Sc₄MgMn in F-43m, No. 216; r2SCAN; largest atomic magnetic moment 3.42 Bohr magnetons; saturation magnetic polarisation Js 0.05 T; spin polarization ratio at the Fermi energy (absolute value) 20 %; energy gain of the FM state over the most stable alternative spin configuration 62 meV per magnetic atom
Ni₃HfO₅ in P2₁/c, No. 14; r2SCAN+U; largest atomic magnetic moment 1.67 Bohr magnetons; saturation magnetic polarisation Js 0.00 T; energy gain of the FM state over the most stable alternative spin configuration -91 meV per magnetic atom
K₄V₇CuAs₈ in C2, No. 5; r2SCAN; largest atomic magnetic moment 1.90 Bohr magnetons; saturation magnetic polarisation Js 0.20 T; spin polarization ratio at the Fermi energy (absolute value) 96 %
Pb₂FeRuO₆ in C2/m, No. 12; r2SCAN; largest atomic magnetic moment 3.77 Bohr magnetons; saturation magnetic polarisation Js 0.00 T
La2VAl3 in R-3m; r2SCAN; largest atomic magnetic moment 2.64 Bohr magnetons; saturation magnetic polarisation Js 0.00 T; spin polarization ratio at the Fermi energy (absolute value) 0.00 %; energy gain of the FM state over the most stable alternative spin configuration -247.2 meV per magnetic atom
AgAu2NpSe6 in C2/m; r2SCAN+rVV10; largest atomic magnetic moment 3.05 Bohr magnetons; saturation magnetic polarisation Js 0.14 T; spin polarization ratio at the Fermi energy (absolute value) 84 %; energy gain of the FM state over the most stable alternative spin configuration 7 meV per magnetic atom
Fe2Au5As3 in Pmn21; r2SCAN+rVV10 (remark: the magnetic order is undecided); largest atomic magnetic moment 3.05 Bohr magnetons; saturation magnetic polarisation Js 0.11 T; spin polarization ratio at the Fermi energy (absolute value) 18 %; energy gain of the FM state over the most stable alternative spin configuration -3 meV per magnetic atom
Mg₅Co₂Ni₆Zn₃ in R-3m, No. 166; r2SCAN; largest atomic magnetic moment 1.28 Bohr magnetons; saturation magnetic polarisation Js 0.00 T; spin polarization ratio at the Fermi energy (absolute value) 0.00 %; energy gain of the FM state over the most stable alternative spin configuration -53 meV per magnetic atom
FrFe₂Cl₇ in Cm, No. 8; r2SCAN+U; largest atomic magnetic moment 3.88 Bohr magnetons; saturation magnetic polarisation Js 0.00 T; energy gain of the FM state over the most stable alternative spin configuration -24 meV per magnetic atom
NbCrCo₂ in F-43m, No. 216; r2SCAN; largest atomic magnetic moment 2.08 Bohr magnetons; saturation magnetic polarisation Js 1.11 T; spin polarization ratio at the Fermi energy (absolute value) 65 %; energy gain of the FM state over the most stable alternative spin configuration 69 meV per magnetic atom
ZnMo4O8 in C2; r2SCAN+U; largest atomic magnetic moment 1.64 Bohr magnetons; saturation magnetic polarisation Js 0.00 T
Mn2Co3NiSi3 in P63/mcm; r2SCAN; largest atomic magnetic moment 3.08 Bohr magnetons; saturation magnetic polarisation Js 0.00 T; spin polarization ratio at the Fermi energy (absolute value) 0.00 %; energy gain of the FM state over the most stable alternative spin configuration -54 meV per magnetic atom
Au₂RuO₃ in P2₁/c, No. 14; r2SCAN; largest atomic magnetic moment 0.92 Bohr magnetons; saturation magnetic polarisation Js 0.00 T; spin polarization ratio at the Fermi energy (absolute value) 0.00 %; energy gain of the FM state over the most stable alternative spin configuration -44 meV per magnetic atom
orthorhombic perovskite NaOsO₃; r2SCAN; largest atomic magnetic moment 1.04 Bohr magnetons; saturation magnetic polarisation Js 0.00 T; energy gain of the FM state over the most stable alternative spin configuration -201 meV per magnetic atom [experiment: ordered moment = 1 μB (for Os, by neutrons and x-rays)]
Co₆Ni₃In₁₄ in C222, No. 21; LDA (remark: the magnetic order is undecided); largest atomic magnetic moment 1.03 Bohr magnetons; saturation magnetic polarisation Js 0.00 T; spin polarization ratio at the Fermi energy (absolute value) 0.00 %; energy gain of the FM state over the most stable alternative spin configuration -1 meV per magnetic atom
Sr₃LaMo₃O₁₂ in P-1, No. 2; r2SCAN+U; largest atomic magnetic moment 1.56 Bohr magnetons; energy gain of the FM state over the most stable alternative spin configuration -24 meV per magnetic atom
MnTaNb₂S₆ in C222₁, No. 20; r2SCAN+rVV10 (remark: the magnetic order is undecided); largest atomic magnetic moment 4.25 Bohr magnetons; saturation magnetic polarisation Js 0.00 T; spin polarization ratio at the Fermi energy (absolute value) 0.00 %; energy gain of the FM state over the most stable alternative spin configuration -1 meV per magnetic atom
ZrCoPd₂ in Pc, No. 7; r2SCAN (remark: the magnetic order is undecided); largest atomic magnetic moment 1.73 Bohr magnetons; saturation magnetic polarisation Js 0.18 T; spin polarization ratio at the Fermi energy (absolute value) 19 %; energy gain of the FM state over the most stable alternative spin configuration 0.0 meV per magnetic atom
YMn₂GeC in Cmcm, No. 63; r2SCAN; largest atomic magnetic moment 2.50 Bohr magnetons; saturation magnetic polarisation Js 0.00 T; spin polarization ratio at the Fermi energy (absolute value) 0.00 %; energy gain of the FM state over the most stable alternative spin configuration -86 meV per magnetic atom
ScB in P3m1; r2SCAN (remark: the magnetic order is undecided); largest atomic magnetic moment 0.10 Bohr magnetons; saturation magnetic polarisation Js 0.00 T; spin polarization ratio at the Fermi energy (absolute value) 8 %
Y₂Mn₂O₅ in Pnma, No. 62; r2SCAN+U; largest atomic magnetic moment 4.14 Bohr magnetons; saturation magnetic polarisation Js 0.00 T; energy gain of the FM state over the most stable alternative spin configuration -43 meV per magnetic atom
Al₂NbO₅ in P-1, No. 2; r2SCAN; largest atomic magnetic moment 0.42 Bohr magnetons; saturation magnetic polarisation Js 0.00 T; energy gain of the FM state over the most stable alternative spin configuration -7 meV per magnetic atom
Mn₄H₃ in P-42m, No. 111; r2SCAN; largest atomic magnetic moment 3.00 Bohr magnetons; saturation magnetic polarisation Js 0.00 T; spin polarization ratio at the Fermi energy (absolute value) 0.00 %; energy gain of the FM state over the most stable alternative spin configuration -124 meV per magnetic atom
GeW₂O₇ in P-1, No. 2; r2SCAN+U+rVV10; largest atomic magnetic moment 0.68 Bohr magnetons; saturation magnetic polarisation Js 0.00 T; energy gain of the FM state over the most stable alternative spin configuration -152 meV per magnetic atom
Mn₃Fe₃Si₂B in P-62m, No. 189; r2SCAN; largest atomic magnetic moment 2.88 Bohr magnetons; saturation magnetic polarisation Js 1.83 T; spin polarization ratio at the Fermi energy (absolute value) 62 %; energy gain of the FM state over the most stable alternative spin configuration 46 meV per magnetic atom
NiH6C4O6 in P21/c; r2SCAN+U+rVV10; largest atomic magnetic moment 1.71 Bohr magnetons; saturation magnetic polarisation Js 0.00 T; energy gain of the FM state over the most stable alternative spin configuration -10 meV per magnetic atom
Sr₂RuIO₆ in P-1, No. 2; r2SCAN; largest atomic magnetic moment 1.36 Bohr magnetons; saturation magnetic polarisation Js 0.00 T; spin polarization ratio at the Fermi energy (absolute value) 0.00 %; energy gain of the FM state over the most stable alternative spin configuration -97 meV per magnetic atom
Fe8Pd9Pt9 in P4/m; r2SCAN; largest atomic magnetic moment 3.44 Bohr magnetons; saturation magnetic polarisation Js 1.00 T; spin polarization ratio at the Fermi energy (absolute value) 49 %; energy gain of the FM state over the most stable alternative spin configuration 32 meV per magnetic atom
Mn₄Rh₃Pt in I4/mmm, No. 139; r2SCAN+rVV10; largest atomic magnetic moment 3.78 Bohr magnetons; saturation magnetic polarisation Js 0.00 T; spin polarization ratio at the Fermi energy (absolute value) 0.00 %; energy gain of the FM state over the most stable alternative spin configuration -9 meV per magnetic atom
K₄Ag₃NiTe₄ in P-42m, No. 111; r2SCAN (remark: the magnetic order is undecided); largest atomic magnetic moment 0.90 Bohr magnetons; saturation magnetic polarisation Js 0.00 T; energy gain of the FM state over the most stable alternative spin configuration -1 meV per magnetic atom
Na₂La₂TaV₃O₁₂ in C2, No. 5; r2SCAN; largest atomic magnetic moment 1.14 Bohr magnetons; saturation magnetic polarisation Js 0.00 T; energy gain of the FM state over the most stable alternative spin configuration -2 meV per magnetic atom
ZnMnGeO₄ in Pnma, No. 62; r2SCAN+U+rVV10; largest atomic magnetic moment 4.22 Bohr magnetons; saturation magnetic polarisation Js 0.00 T; energy gain of the FM state over the most stable alternative spin configuration -16 meV per magnetic atom